First-principles data

Measurements on MgSiP2 (I-42d) at ambient pressure find a band gap of 2.2 eV. LDA predicts that chalcopyrite MgSiP2 (I-42d) (external pressure of 1.5 GPa) has a theoretical min. direct gap of 1.147 eV.

OFR2 gives SnCd3SeTe3 (P4/mmm) a density of states within about 0.2 eV of the Fermi energy of 0.217 states/eV per atom.

GGA-PBEsol predicts that Nb4Pt (Fmmm) has a min. optical phonon freq. at Γ (imag. as negative) of 48.43 cm-1.

r²SCAN predicts that ScCs2Cl5 (P4/mmm) (remark: without LO-TO splitting) has a maximum zone-center phonon frequency (no LO-TO splitting) of 311 cm-1.

r²SCAN gives GaIn2AlS2Se4 (P1) a theoretical density of 4.415 g/cm3, a mean distance to the closest neighbouring atom of 2.336 Å, a lattice parameter a of 6.858 Å, a lattice constant b of 6.862 Å, a lattice parameter c of 6.896 Å and an avg. distance from Ga to its 4 NNs of 2.391 Å.

DD-RSH-CAM gives SnKClI2 (P2_1/m) a theoretical min. direct gap of 3.577 eV.

PET-OMat-S (machine-learned potential) gives GaMoTi2 (P4/mmm) a cell volume per atom of 15.9 Å³/atom.

r²SCAN predicts that TaBe (Cmcm) has a density of states within about 0.2 eV of the Fermi energy of 0.607 states/eV per atom, an average band velocity magnitude at EF of 4.533 10⁵ m/s, a Drude plasma energy ħω_p averaged over directions of 5.273 eV and a (ρλ)_avg over directions of 8.905 10⁻¹⁶ Ω m².

WC gives GaScN2 (R-3m) (uniaxial strain ε = +1.6% along [11-20]) a theoretical band gap Eg of 1.34 eV.

HSE predicts that Cu2SiSeTe2 (Cmc2_1) has a theoretical band gap Eg of 1.01 eV.

r²SCAN gives TiSi2C3 (P3m1) (external pressure of 20 GPa) a theoretical min. direct gap of 1.491 eV.

LDA (VWN) gives SnZnS2 (R3m) (+1.5% biaxial strain in the (0001) plane) a theoretical min. direct gap of 0.925 eV.

GGA-PBEsol gives CuCd2AlS4 (I-4) a K0 of 74 GPa.

GGA-PBEsol gives SrGaB2O6 (R-3) a K0 of 108 GPa.

HSE predicts that Cs5F4Cl (C2/m) has a min. optical phonon freq. at Γ (imag. as negative) of 27.78 cm-1.

PET-OMat-S (machine-learned potential) gives CdZn7S4Se4 (P3m1) an elastic stiffness constant C44 of 24.04 GPa, a Hill-averaged Poisson ratio of 0.298, an isotropic aggregate VP of 4.545 km/s, a S-wave velocity of the polycrystalline material of 2.440 km/s and an elastic-constant Debye temperature TD of 286.9 K.

GGA-PBEsol gives Sn2Co2Sr (I4/mmm) a formation energy of -0.21 eV per atom.

MS-B86bl predicts that AlVO3 (R-3) (remark: doubtful: it includes the strain energy of another functional's geometry) has a formation energy of -2.59 eV per atom.

r²SCAN+SOC predicts that AlW2V3 (P4/mmm) has a density of states within about 0.2 eV of the Fermi energy of 0.717 states/eV per atom.

HSEsol+SOC gives SrCaMgTeO6 (Cm) a cell volume per atom of 11.8 Å³/atom.

GGA-PBEsol predicts that CdRh3Ca2 (R-3m) has a K0 of 113 GPa.

MACE-MPA-0 (machine-learned potential) predicts that K2SrCdCl6 (Fm-3m) has a cell volume per atom of 32.6 Å³/atom.

GGA-PBEsol gives CaAg2Te2 (P-3m1) an elastic stiffness constant C13 of 36.11 GPa, an elastic stiffness constant C33 of 74.52 GPa, an elastic stiffness constant C44 of 9.97 GPa, a Hill-averaged Poisson ratio of 0.370, an isotropic aggregate VP of 3.282 km/s and a S-wave velocity of the polycrystalline material of 1.493 km/s.

PET-OMat-S (machine-learned potential) gives In8N5P3 (P3m1) a cell volume per atom of 19.6 Å³/atom.

r²SCAN predicts that Zn5S2Se2Te (R3m) has a lattice parameter a of 3.992 Å, a lattice parameter c of 49.00 Å, a theoretical density of 4.983 g/cm3 and a mean distance to the closest neighbouring atom of 2.403 Å.

r²SCAN+rVV10 predicts that MoTiW2S8 (P3m1) has a cell volume per atom of 18.4 Å³/atom.

HSE predicts that GaAuSe2O8 (C2/m) has a formation energy of -0.72 eV per atom.

MS-B86bl predicts that Ag2YLa (Fm-3m) has a density of states within about 0.2 eV of the Fermi energy of 0.701 states/eV per atom and an average band velocity magnitude at EF of 3.929 10⁵ m/s.

r²SCAN predicts that InAl3Zn2Zr2 (Fmmm) has a formation energy of -0.45 eV per atom.

HSE predicts that Al2AsBi (I-42d) has a theoretical band gap Eg of 1.32 eV.

MS-PBEl gives PbAlO3 (P-31m) a theoretical band gap Eg of 0.25 eV.

r²SCAN+rVV10 gives Sb4Se4TeS (P2/m) a formation energy of -0.23 eV per atom.